DFT results

With PBE0@PBE, we obtain for Cd2CaP2 (space group P-3m1) a calculated band gap of 2.34 eV. Measurements on it find a band gap of 1.58 eV (powder, photoluminescence).
With SevenNet-l3i5 (machine-learned potential), we obtain for SnAgNi2 (space group Ama2) (2 GPa) a volume of 14.8 Å³/atom.
With r2SCAN, we obtain for FeGe2 (space group I4/mcm) (+1% uniaxial strain along [100]) (remark: doubtful: the average over energy may be far from the value at the Fermi level itself, and can even change the other way) a density of states within about 0.2 eV of the Fermi level of 0.395 states/eV per atom.
Calculations on CoMnCaBaO5 (space group I4/mmm) with r2SCAN yield a lattice constant a of 5.477 Å, a lattice constant c of 14.90 Å, a density of 5.516 g/cm³, a mean distance to the nearest neighbour of 2.070 Å, a shortest distance from O to its first shell of neighbours of 1.911 Å and a longest distance from O to its first shell of neighbours of 1.998 Å.
Calculations on CmPt2 (space group Fd-3m) (6 GPa) with N12 yield a calculated band gap of 0.00 eV.
Calculations on MgTaRh2 (space group Fm-3m) with PBEsol yield an energy of formation of -0.53 eV/atom.
Calculations on Pb2Nb3Ti3 (space group R32) (in the unit cell of Ti3Nb3Pt2) with r2SCAN yield a mean distance to the nearest neighbour of 2.616 Å and a mean distance from the Pb site to its 12 nearest neighbours of 2.849 Å.
Calculations on LaMnSbO6 (space group P312) (-2% biaxial strain in the (0001) plane) with r2SCAN+rVV10 yield a net moment of 0.33 μB/atom.
With MS-B86bl, we obtain for Mn2CoPt2Pd3 (space group Amm2) a density of states within about 0.2 eV of the Fermi level of 0.548 states/eV per atom, a spin polarisation near the Fermi level of 3.77 % and a largest spin moment on one atom of 3.895 μB.
With MACE-MPA-0 (machine-learned potential), we obtain for V4Si2CN (space group P-3m1) (remark: without LO-TO splitting) a top optical phonon of 458 cm-1.
With r2SCAN+D3(BJ), we obtain for C12H6S6 (space group C2/c) (in the unit cell of C12H6Se6) a calculated band gap of 1.26 eV.
Calculations on ordered Cd0.25Hg0.75S (space group P-43m) ((110) biaxial strain, ε = +1.5%) with LDA yield a calculated band gap of 0.00 eV.